DFT results

compound	space group	system	functional	remark	result	measured
BaVO₂(PO₄)	P2₁/c	-	DFT-HSE06	-	theoretical band gap 4.1 eV	-
Pr₅Th₃N₈	R-3m	neutral N vacancy defect (Vac_N)	DFT-r2SCAN	4f moments left out	change of the net moment by a vacancy 0.00 μB	-
BaCeGd₁₁Cu₃O₂₄(100) slab	P1	-	DFT-r2SCAN	may be polar	surface energy 1.0 J/m²	-
Ta₂MnAl₃	R-3m	-	DFT-r2SCAN	-	spin polarisation of the current, negative for the minority spin 0.00 %; lowest plasma frequency of any direction 2.06 eV; highest plasma frequency of any direction 2.23 eV; resistivity times mean free path 27.6 10⁻¹⁶ Ω m²; resistivity times mean free path, along the best axis 25.0 10⁻¹⁶ Ω m²; resistivity times mean free path, along the worst axis 29.0 10⁻¹⁶ Ω m²	-
PdCuSb2	P-3m1	(10-11) surface	DFT-r2SCAN	-	surface energy 0.7 J/m²	-
ZrI₂	P6₃/mmc	-	r2SCAN+rVV10	-	volume 31 Å³ per atom	ZrI2 (P21/m): volume = 31.61 Å³/atom (diffraction)
tetragonal BaO2	I4/mmm	-	r2SCAN, averaged at 300 K, over all directions	-	mean hole mass 2.94 mₑ	-
Fe₃Al₃Si₂	Pnna	-	DFT-r2SCAN	-	net magnetic moment 0.1 μB per atom	-
SrScHf₂N₄	C2/m	-	DFT-r2SCAN	-	shear modulus 137 GPa; Young's modulus 331 GPa	-
SrMg₂Al₂N₄(120) slab	P4/m	-	DFT-r2SCAN	-	ionization potential 2.7 eV	-
CsBiWO₆	Pnma	-	DFT-r2SCAN	-	bulk modulus 95 GPa	-
Pt₃Si	Cmcm	-	DFT-r2SCAN	-	density 16.52 g/cm³; cohesive energy 6.01 eV/atom; states at Fermi level 0.362 per eV per atom	Pt3Si (α, low-temperature, GePt3 type, C2/m): density = 17.56 g/cm³
beta-TeO₂(001) slab	Pbca	-	band alignment (HSE06, as a correction to r2SCAN+rVV10)	-	limiting barrier from rutile TiO2 by HSE06 -1.98 eV; barrier for holes from rutile TiO2 by HSE06 -1.98 eV; barrier for electrons from rutile TiO2 by HSE06 at the most stable face 1.93 eV	-
Cs₂HfTe₃	Cmcm	-	r2SCAN+rVV10	-	formation energy -1.2 eV per atom	-
Ni₃SnBi₂	P6₃/mmc	-	DFT-r2SCAN	-	formation energy 0.0 eV per atom	-
Li₂MgSe₂	P4₂/nmc	neutral Mg vacancy defect (Vac_Mg)	r2SCAN+rVV10	-	change of the net moment by a vacancy 0.00 μB	-
LaPt₄Hg	F-43m	-	DFT (LDA)	-	volume 18 Å³ per atom	-
Ti₂Au₂BN(0001) slab	P-3m1	-	DFT-r2SCAN	-	adsorption energy of F by r2SCAN 0.60 eV	-
Sc₂TiO₅(203) slab	Pnma	-	DFT-r2SCAN	-	surface energy 1.0 J/m²	-
HfZnGa₂	P4/mmm	-	DFT-r2SCAN	-	formation energy -0.4 eV per atom	-
Ti₃Co₄Sb₃	Imm2	-	DFT-r2SCAN	-	volume 16 Å³ per atom	-
Zr5AgHg2	I4/mcm	-	DFT-r2SCAN	-	net magnetic moment 0.5 μB per atom	-
Sc₁₀RuSn₅N	Cm	-	DFT-r2SCAN	the magnetic order is undecided	largest atomic moment 0.24 μB; magnetisation 0.00 T; size of the spin polarisation at Fermi level 0.00 %	-
La₄ThAu₂Bi	I4/mcm	neutral Bi vacancy defect (Vac_Bi), at the Bi-rich extreme	r2SCAN+rVV10	-	formation energy 3.8 eV	-